We ran r2SCAN on the (01-15) surface plane of ZrNb<sub>2</sub>C<sub>2</sub> (space group R-3m) and found that its surface energy σ is 2.13 J/m².

We ran r²SCAN+U, scaled to measurement on Mg<sub>2</sub>ZnO<sub>3</sub> (space group P-3m1) (ion: Mn2+, site: Mg) and found that its E<sub>em</sub>(Mn²⁺) from r²SCAN+U is 1.71 eV.

We ran r²SCAN+U on spinel cobalt ferrite and found that its computed energy band gap is 0.94 eV.

When Na4P2S6 (space group C2/m) is calculated with r2SCAN, the net magnetization is 0.00 μ_B/atom.

When an interstitial P atom (P<sub>i</sub>) in Zr<sub>2</sub>TaC<sub>3</sub> (space group I4/mmm) is calculated with r2SCAN (remark: with one C atom pushed out of its site), the volume change on inserting one P atom is 23.7 Å^3.

When the (11-22) surface plane of RbHgAs (space group P6<sub>3</sub>/mmc) is calculated with r2SCAN, the surface energy σ is 0.33 J/m².

When ZrTi2Ge (space group Cmcm) is calculated with r2SCAN, the formation energy from the elements is -0.62 eV atom⁻¹.

When SrCu2O2 (I41/amd) is measured, the band gap is 3.3 eV, the band gap is 3.3 eV (298 K) and the density is 5.51 g/cm³ (single crystal, direct density measurement). When SrCu2O2 (space group I41/amd) is calculated with r²SCANh, the computed E<sub>g</sub>^dir is 2.91 eV, the computed E<sub>gap</sub> with SO coupling is 2.87 eV, the crystallographic density D<sub>x</sub> is 5.63 g/cc and the decomposition energy ΔE<sub>d</sub> (compound minus competing phases) is 18 meV atom⁻¹.

We ran r²SCAN+rVV10 on chalcopyrite BeSnAs<sub>2</sub> and found that its crystallographic density D<sub>x</sub> is 5.24 g/cc, its decomposition energy ΔE<sub>d</sub> (compound minus competing phases) is -77 meV atom⁻¹ and its cohesion energy is 3.62 eV atom⁻¹.

We ran r²SCAN+rVV10 on LaZnGa (space group P6<sub>3</sub>mc) and found that its computed energy band gap is 0.00 eV.

We ran r2SCAN on Tb<sub>16</sub>WP<sub>15</sub> (space group Im-3m) and found that its formation energy from the elements is -1.59 eV atom⁻¹.

We ran r²SCAN+rVV10 on Bi3InSn2Se8 (space group C2/m) and found that its average volume per atom is 28.3 Å^3/atom.

Measurements on HfIr3 (Pm-3m) find a volume of 15.13 Å³/atom (diffraction). We ran r2SCAN on HfIr3 (space group Pm-3m) and found that its average volume per atom is 15.3 Å^3/atom.

We ran r²SCAN with the RPA's correction on a neutral O vacancy in CaHgO2 (space group R-3m) and found that its oxygen vacancy energy E<sub>vac</sub> with the random-phase approximation (RPA) correction is 2.74 eV.

When YPO4 (I41/amd) is measured, the optical gap is 8.55 eV (powder, 7 K, exciton peak in VUV luminescence excitation spectrum). When tetragonal yttrium phosphate is calculated with HSE06, the computed energy band gap is 7.84 eV.

When the (001) surface of NaMg4Pd5 (space group P4/mmm) is calculated with PBEsol, the work function Φ is 2.11 eV.

When the (0001) surface plane of Co<sub>2</sub>Ni<sub>2</sub>Cu (space group P-3m1) is calculated with r2SCAN, the surface energy σ is 1.69 J/m².

In the lab, GdPd (Cmcm) shows a volume of 22.41 Å³/atom (diffraction). We ran r2SCAN on GdPd (space group Cmcm) and found that its average volume per atom is 22.9 Å^3/atom.

When Mg<sub>2</sub>Ge<sub>3</sub>O<sub>8</sub> (space group C2/m) is calculated with HSE06, the computed energy band gap is 5.37 eV.

We ran r2SCAN on Mg<sub>3</sub>Pt<sub>2</sub>Al (space group Fd-3m) and found that its elongation of the Wulff shape is 1, its flatness of the equilibrium crystal habit is 1, its surface area fraction of the dominant form on the equilibrium crystal shape is 44 %, its average surface energy γ<sub>avg</sub> of the Wulff particle is 1.29 J/m², its 5 nm particle formation energy is -0.680 eV atom⁻¹ and its sphericity Ψ of the equilibrium particle shape is 0.96.

We ran r2SCAN on the SmPd₃S₄ (111) surface (space group Pm3̄n) and found that its work function Φ is 4.62 eV.

We ran r²SCAN+rVV10 on Sr<sub>2</sub>CuIn<sub>3</sub> (space group Cm) and found that its shear modulus is 25 GPa and its E is 64 GPa.

We ran r2SCAN on Ca2Ga3 (space group Cmcm) and found that its formation energy from the elements is -0.56 eV atom⁻¹.

We ran r2SCAN on Cd(C<sub>5</sub>H<sub>3</sub>O<sub>2</sub>N<sub>2</sub>)(N<sub>3</sub>) (space group P2<sub>1</sub>/c) and found that its net magnetization is 0.00 μ_B/atom.

We ran r2SCAN on the (111) surface of Sr2IrO4 (space group Pbam) and found that its surface energy σ is 0.97 J/m².

We ran r²SCANh on TlBi<sub>16</sub>Mg<sub>7</sub>O<sub>48</sub> (space group Fmmm) and found that its average volume per atom is 12.8 Å^3/atom.

We ran HSE06 on BiMgO<sub>3</sub> (space group R3) and found that its computed energy band gap is 2.16 eV.

We ran r²SCAN+U on Sr<sub>7</sub>CuW<sub>16</sub>O<sub>48</sub> (space group P1) and found that its crystallographic density D<sub>x</sub> is 7.06 g/cc and its decomposition energy ΔE<sub>d</sub> (compound minus competing phases) is 106 meV atom⁻¹.

We ran r2SCAN on TiV<sub>5</sub>C<sub>3</sub> (space group C2/m) and found that its crystallographic density D<sub>x</sub> is 5.51 g/cc, its decomposition energy ΔE<sub>d</sub> (compound minus competing phases) is 66 meV atom⁻¹, its cohesion energy is 6.20 eV atom⁻¹ and its total density of states (TDOS) at E<sub>F</sub> is 0.56 per eV per atom.

When Pb16MnZr15O48 (space group P1) is calculated with r2SCAN, the average volume per atom is 14.3 Å^3/atom.

We ran r²SCAN+U on Li<sub>12</sub>Fe<sub>3</sub>Ge(HPO<sub>4</sub>)<sub>4</sub>(PO<sub>4</sub>)<sub>4</sub> (space group P-1) and found that its crystallographic density D<sub>x</sub> is 3.11 g/cc and its decomposition energy ΔE<sub>d</sub> (compound minus competing phases) is 52 meV atom⁻¹.

When Zr<sub>2</sub>GeAsTe<sub>2</sub> (space group P-4m2) is calculated with optB86b-vdW, the elongation of the Wulff shape is 1, the flatness of the equilibrium crystal habit is 4.34, the surface area fraction of the dominant form on the equilibrium crystal shape is 64 %, the average surface energy γ<sub>avg</sub> of the Wulff particle is 0.51 J/m², the 5 nm particle formation energy is -0.740 eV atom⁻¹ and the sphericity Ψ of the equilibrium particle shape is 0.66.